Calculated properties

[PBEsol] AlGaO3 (#8), under biaxial strain of +1.5% in the (100) plane, other dimensions fixed: effective mass of electrons = 0.30 m_0
[r2SCAN] chalcopyrite MgSiN2: calculated energy band gap = 4.04 eV; vs experiment: MgSiN2 (wurtzite-type superstructure, orthorhombic, Pna21): band gap 5.6 eV (powder, X-ray absorption and emission spectroscopy)
[r2SCAN] Y3Si6N11 (#100), at 12 gigapascals: volume strain ε_V = -7.100 %
[PBE+U] Ba3VO4F (I4/mcm): ΔE_f = -3.05 eV per atom